DFT results

HSE06@PBE run on wurtzite CdTe(10-10) surface, 15.9 Å thick film finished: calculated bandgap energy = 1.8 eV; vs expt.: CdTe (wurtzite, P63mc): band gap 1.53 eV (nanostructure, micro-photoluminescence)
DFT (PBEsol) run on Sn2SiGeO8 (space group No. 71) finished: effective mass of electrons = 0.23 m₀
DFT (PBEsol) run on Co3Pt2Cu3 (space group No. 115), Ag_Pt (next to 8 Co and 4 Cu), with 12.5% silver finished: N(E) within ~0.4 eV of EF = 1.004 states/eV per atom, spin polarization near the Fermi level = -64.00 %, net spin magnetisation per cell = 23.23 μB, largest on-site spin moment = 1.751 μB
DFT (PBE) run on Ga4PAs2Sb (space group Cm), (010) surface, 4.1 Å film finished: electron affinity χ = 3.7 eV
PBEsol+D3(BJ) run on SrAlGa3 (space group I-4m2) finished: calculated bandgap energy = 0.0 eV
DFT-LDA run on romarchite (SnO), 2D sheet, 2-layer stack finished: cleaving energy = 0.5 J m⁻²
DFT (PBE) run on ceria (CeO2), (111) face, 6.3 Å thick film finished: mean distance to the closest neighbouring atom = 2.321 Å, film thickness t from the outermost nuclear positions = 4.639 Å, minimum distance between any two atoms = 2.303 Å
PBE0 run on SnMgO2 (space group No. 11), V_Sn^{0}, 32-atom simulation cell finished: calculated HOMO-LUMO gap = 1.881 eV
HSEsol run on Al2SeS (space group P-6m2), neutral Al vacancy (next to 1 Al and 3 S), under +1.5% of biaxial strain in the (0001) plane (on the ordered crystal's own axes), 32-atom cell finished: calculated HOMO-LUMO gap = 0.142 eV, largest on-site spin moment = 0.068 μB
PET-OMAD-S (machine-learned potential) run on LaNi2SnSi (space group No. 107), In_Si, 1/5 substitution finished: energy of substitution = 0.5 eV
DFT-LDA run on MgCdSTe (space group R3m), (11-20) surface, 4.3 Å film finished: electron affinity χ = 3.4 eV
r2SCAN meta-GGA run on ordered Cd0.5Zn0.5Se(11-20) surface (space group No. 156), 6.2 Å thick film finished: E_vac − E_VBM = 6.1 eV
PBE+D3(BJ) run on InGa2As2Bi(11-20) surface (space group No. 156), 8.6 Å thick film finished: electron affinity χ = 4.0 eV
DFT (PBEsol) run on Al5P2As2Sb (space group No. 44), Si_P (site 1 of 2), 1/6 substitution finished: calculated width of the largest electronic gap close to EF = 0.771 eV, calculated HOMO-LUMO gap = 0.000 eV
PBE+D3(BJ) run on ordered WSe1.5Te0.5 (space group No. 12) (remark: doubtful) finished: effective mass of electrons = 0.47 m₀
SevenNet-l3i5 (machine-learned potential) run on MgZn2In2O6 (space group No. 160) finished: Voigt–Reuss–Hill shear modulus = 44.10 GPa, Hill-averaged Young's modulus = 118.7 GPa, elastic stiffness c11 = 201.2 GPa, elastic stiffness c12 = 127.5 GPa, elastic stiffness c13 = 77.85 GPa, elastic stiffness c33 = 191.1 GPa
PBE+D3(BJ) run on GeSSe (space group P2/m), sheet, 3 layers finished: mean distance to the closest neighbouring atom = 2.472 Å, thickness excluding van der Waals radii = 14.84 Å, mean interlayer d-spacing = 5.878 Å
DFT-LDA run on HfTiSSe3 (space group No. 12) finished: N(E) within ~0.4 eV of EF = 0.271 states/eV per atom
DFT (PBE) run on TiCu(11-20) surface (space group No. 187), 7.9 Å thick film finished: workfunction = 3.2 eV
DFT (PBEsol) run on LaSc2GaO6 (space group No. 146) finished: directionally averaged hole effective mass (harmonic mean) = 1.758 m₀, Voigt–Reuss–Hill shear modulus = 70.14 GPa, Hill-averaged Young's modulus = 184.2 GPa, elastic stiffness c11 = 294.5 GPa, elastic stiffness c12 = 147.1 GPa, elastic stiffness c13 = 99.46 GPa
DFT-LDA run on Sc3Al (space group No. 194) finished: N(E) within ~0.2 eV of EF = 1.599 states/eV per atom
RPBE run on Mo2WTe6, sheet finished: E_vac − E_VBM = 4.7 eV
RPBE run on LiMnAs (space group P4/nmm), Cu substituting for Li, 1 in 8 finished: N(E) within ~0.4 eV of EF = 0.195 states/eV per atom, net spin magnetisation per cell = 0.000 μB, largest on-site spin moment = 3.538 μB
rev-vdW-DF2 run on ordered Hf0.5Zr0.5S2 (space group No. 164), Cl_S (next to 3 Zr), 1/16 substitution finished: energy of substitution = -0.3 eV